compound & symmetry & case & experiment & functional & remark & result \\
\hline
Cr1 La2 O7 Ti1 & Cmc2$_{1}$ & - & - & r2SCAN & - & maximum local spin moment 1.990 μ_B \\
Al1 Ga1 N1 Sb1 & R3m & - & - & MACE-MPA-0 (machine-learned potential) & doubtful: it relaxed to a cell whose proportions differ from the given one's by over 8% & wavenumber of the lowest-lying optical phonon at the Brillouin zone centre (negative if imaginary) 62.14 cm-1 \\
ordered ZnS$_{0.5}$Se$_{0.5}$ & R3m & - & - & PBE & doubtful: it includes the strain energy of another functional's geometry & E − E(Pmn21) -1.09 meV atom⁻¹ \\
Sn2TaNb3Ge4Sb2 & I4mm & - & - & PBE & - & density of electronic states g(E) within roughly 0.4 eV on either side of the Fermi level 0.334 states/eV per atom \\
Co2 Ge4 Ni1 Pd1 & Pm & +1.5% equibiaxial strain in (001), other strain components zero & - & PBE & - & theoretical band-gap energy 0.00 eV \\
ordered Sn$_{0.75}$Si$_{0.25}$ & P3m1 & - & - & SCAN & doubtful: the gap is so narrow that the bands may be crossed or inverted & theoretical minimum direct band gap 0.126 eV \\
Ce1 Ni1 Si2 & Cmcm & -3% equibiaxial strain in (001), other strain components zero & unstrained Ce1 Ni1 Si2 (Cmcm): band gap 0 eV (a metal, no gap) & PBE & - & theoretical band-gap energy 0.00 eV \\
Ge1 S1 & - & two-dimensional structure, keeping the GeSe lattice & - & LDA & - & E$_{vac}$ − E$_{VBM}$ 5.26 eV \\
Li1 P5 Y1 Zn6 & I4mm & at 1.5 GPa & - & PBE+D3(BJ) & - & volume per atom 16.8 A^3/atom \\
ordered ZnTe$_{0.25}$Se$_{0.75}$ & P$\bar{4}$3m & at 4 GPa & - & PBE & - & volume per atom 23.5 A^3/atom \\
Hf1 O8 Ti1 Zr2 & Pm & - & - & PBEsol & - & direction-averaged hole mass m$_{h}$ (harmonic mean) 2.765 m_0 \\
Bi1 Na1 S2 & R$\bar{3}$m & +1.6% equibiaxial strain in (0001), other strain components zero & Bi1 Na1 S2 (alloy, Fm-3m): band gap 1.4 eV (nanostructure, optical absorption) & r2SCAN+D3(BJ) & - & theoretical minimum direct band gap 1.840 eV \\
Ca4 O1 Sb2 & I4/mmm & keeping the Ca$_{4}$As$_{2}$O lattice & - & HSE06 & - & theoretical minimum direct band gap 1.754 eV \\
As1 C1 Na2 O7 Sn1 & P2$_{1}$/m & - & - & PBEsol & - & cell length a 5.342 Å; cell length b 7.025 Å; c-axis lattice parameter 9.277 Å; calculated density 3.469 g/cm3; mean NN distance 1.708 Å; lattice angle β of the conventional cell 90.64 ° \\
La2 Zn17 & R$\bar{3}$m & [1$\bar{1}$00] axis strained uniaxially by +2.25% & - & PBE & - & mean strain normal to the load axis -0.471 % \\
Ge1 Mg2 O4 Sn1 & Cm & - & - & LDA & - & volume per atom 12.1 A^3/atom \\